DFT results

Compound & Space group & Case & Theory & Remark & Result & lab value \\
\hline
In5GaSe6 & - & sheet & PBE0@PBE & doubtful & electron affinity 3.6 eV & - \\
Fe & Fm-3m & (001) surface, 3.4 Å film & DFT (LDA) & doubtful & surface energy 3.9 J/m² & Fe (α (bcc), Im-3m): mean surface energy 2.2 J/m² \\
Ge$_{3}$Si$_{2}$C & P3m1 & bismuth replacing germanium (next to 3 Ge and 1 Si), 1 in 12 & DFT-PBE & - & density of states within about 0.4 eV of the Fermi level 0.181 states/eV per atom & - \\
AuAg$_{3}$Na$_{4}$Te$_{2}$Se$_{2}$ & Fmm2 & - & DFT (r2SCAN) & - & volume 24 Å³ per atom & - \\
Mo(0 0 1) surface & Im$\bar{3}$m & 9.5 Å film & optB88-vdW & - & work function 4.1 eV & work function 4.53 eV (bcc, single crystal, (001) face) \\
Ti2Cl3I2Br & Pm & - & DFT (r2SCAN) & - & magnetic moment 0.0 μB per atom & - \\
TiPbBr$_{6}$ & R3 & 2D form, 2 layers & PBE+D3(BJ) & doubtful & ionization energy 6.8 eV & - \\
2H-MoTe2 & P63/mmc & sheet, 3 layers & DFT (LDA) & - & calculated band gap 0.8 eV & MoTe2 (P63/mmc): optical gap 1.19 eV (film, 1 layer, 2 K, photoluminescence) \\
chalcopyrite CuAlSe2 & I-42d & (110) surface, 3.9 Å film & MACE-MPA-0 (machine-learned potential) & - & surface energy 0.3 J/m² & - \\
CrMo$_{3}$N$_{4}$(10$\bar{1}$0) surface & P$\bar{3}$m1 & 12.2 Å film & DFT (r2SCAN) & doubtful & work function 4.8 eV & - \\
rock-salt HfC(0 0 1) surface & Fm$\bar{3}$m & 11.5 Å film & DFT-PBEsol & - & work function 4.2 eV & HfC (Fm-3m): work function 4.63 eV \\
Ga$_{2}$Sc$_{2}$Mg(1 0 0) surface & P4/mbm & 7.2 Å film & r2SCAN+rVV10 & doubtful: it includes the strain energy of another functional's geometry & surface energy 1.7 J/m² & - \\